formula & space group & system & experiment & method & remark & result \\
\hline
K₂SiH₆ & P3̄m1 & - & - & LDA & - & hole mass (harmonic mean over directions) 0.737 m_e; shear modulus (Hill average) 18.71 GPa; Young's modulus (Hill average) 45.95 GPa; elastic constant C11 66.88 GPa; elastic constant C12 16.52 GPa \\
barium platinum phosphide BaPt₃P & P4mm & - & - & HSE & doubtful: it relaxed to a cell whose proportions differ from the given one's by over 8% & density of states within about 0.2 eV of the Fermi level 0.379 states/eV per atom; elastic constant C11 152.8 GPa; elastic constant C12 67.34 GPa; elastic constant C13 132.3 GPa; elastic constant C33 174.8 GPa; elastic constant C44 53.54 GPa \\
intermetallic ScLiZnAl & F4̄3m & - & - & GGA-PBEsol & - & lowest optical phonon at the zone centre (negative if imaginary) 198.3 cm⁻¹ \\
Ca₃SeSi₃ & Cmmm & - & - & GGA-PBEsol & - & calculated band gap 0.00 eV \\
BaSr2H3O3Br3 & R3 & - & - & GGA-PBEsol & - & static dielectric constant 9.1 \\
strontium mercury silicide SrHgSi & P6₃/mmc & - & - & HSE12s & - & lowest optical phonon at the zone centre (negative if imaginary) 53.45 cm⁻¹ \\
Ag₃AsO₄ & P4̄3n & - & band gap 1.55 eV (powder, diffuse reflectance) & HSE & - & calculated smallest direct gap 1.379 eV \\
KB₂AsO₆ & R3̄ & - & - & r²SCAN+D3(BJ) & doubtful & hole mass (harmonic mean over directions) 2.933 m_e \\
hexagonal GeSb4Te7 & P-3m1 & +1.5% uniaxial strain along [11-20] & - & LDA & - & lowest optical phonon at the zone centre (negative if imaginary) 19.90 cm⁻¹ \\
lanthanum palladium lead silicide LaPdPb₂Si & I4mm & - & - & TM & - & formation energy -0.44 eV/atom \\
intermetallic AgAuIn₂Bi₂ & F222 & - & - & r²SCAN & - & calculated band gap 0.00 eV \\
ZrSe3 & P21/m & - & volume 23.74 Å³/atom (diffraction) & optPBE-vdW & - & volume 25.2 Å³/atom \\